TPSS run on TaMoN (P4/nmm) finished: cell volume per atom = 12 A^3/atom; vs lab value: volume 12.34 Å³/atom (diffraction)
PET-OMAD-S (machine-learned potential) run on Ga4AsPSb2 (I-4), under uniaxial strain of +0.5% in the [100] direction finished: cell volume per atom = 25 A^3/atom
MS-B86bl run on D022 NbAl3, under uniaxial strain of -1% in the [100] direction finished: cell volume per atom = 16 A^3/atom
DFT-LDA run on Ti2SSeTe2 (P3m1) finished: cell volume per atom = 22 A^3/atom
HSE06 hybrid DFT run on PtAgCu3 (Cm) finished: cell volume per atom = 14 A^3/atom
MACE-MPA-0 (machine-learned potential) run on CsCl3 (R-3m) finished: cell volume per atom = 35 A^3/atom
HSE12s run on Y6SbO12 (R-3) finished: cell volume per atom = 13 A^3/atom
r2SCAN meta-GGA run on PrAgGa2Al (I-4m2) finished: cell volume per atom = 20 A^3/atom
HSEsol run on In2Al3As2Sb3 (R3m) finished: cell volume per atom = 28 A^3/atom
HSE06 hybrid DFT run on Tl2ZnGeS4 (I-42m) finished: cell volume per atom = 24 A^3/atom
HSE06 hybrid DFT run on NbVMoO8 (Cm) finished: cell volume per atom = 13 A^3/atom
DFT (PBEsol) run on CoCu (Pm-3m) finished: cell volume per atom = 11 A^3/atom
DFT-LDA run on Ti4Bi2Sb5As (Amm2) finished: cell volume per atom = 21 A^3/atom
r2SCAN+rVV10 run on IrCo2Al3 (Cmmm) finished: cell volume per atom = 12 A^3/atom
r2SCAN meta-GGA run on B5N4P (I-4), +2.4% uniaxial strain along [001] finished: cell volume per atom = 7 A^3/atom
PET-MAD-S 1.6 (machine-learned potential) run on Hf2CTe (R-3m) finished: cell volume per atom = 18 A^3/atom
optB88-vdW run on HfZr3C2N2 (Cmmm) finished: cell volume per atom = 12 A^3/atom
DFT (PBEsol) run on BeZnTe2 (Pmc2_1) finished: cell volume per atom = 25 A^3/atom
r2SCAN meta-GGA run on MgCdS2 (R3m) finished: cell volume per atom = 24 A^3/atom
SCAN+rVV10 run on Na2CdGeS4 (I-4) finished: cell volume per atom = 24 A^3/atom
DFT (PBEsol) run on Sc4Pd3PtZn2 (Cm) finished: cell volume per atom = 18 A^3/atom
PET-OMat-S (machine-learned potential) run on Ti3WN2 (Imm2) finished: cell volume per atom = 13 A^3/atom
DFT (PBEsol) run on Li5AlO4 (P2/m) finished: cell volume per atom = 8 A^3/atom; vs lab value: Li5AlO4 (Pmmn): volume 9.35 Å³/atom (diffraction)
optB88-vdW run on WO2 (C2/c) finished: cell volume per atom = 11 A^3/atom; vs lab value: WO2 (P21/c): volume 11.09 Å³/atom (diffraction)
r2SCAN+SOC run on Ba2Au2Sn (Immm), biaxial ε∥ = +1.5%, (100) plane finished: cell volume per atom = 31 A^3/atom
DFT (PBEsol) run on AlB3N4 (P-4m2), under uniaxial strain of -1.5% in the [110] direction finished: cell volume per atom = 7 A^3/atom
DFT (PBEsol) run on TaVSi (Imma) finished: cell volume per atom = 14 A^3/atom
r2SCAN meta-GGA run on TiNbCo10 (C2/m) (remark: doubtful) finished: cell volume per atom = 12 A^3/atom
DFT (PBEsol) run on SiGe (Pnnm) finished: cell volume per atom = 21 A^3/atom
r2SCAN meta-GGA run on MoNi2Zn (P4/mmm) finished: cell volume per atom = 12 A^3/atom
OFR2 run on Sc4BiSb3Te4 (I4mm) finished: cell volume per atom = 27 A^3/atom
SCAN+rVV10 run on BaSn3Pd (I4mm) finished: cell volume per atom = 27 A^3/atom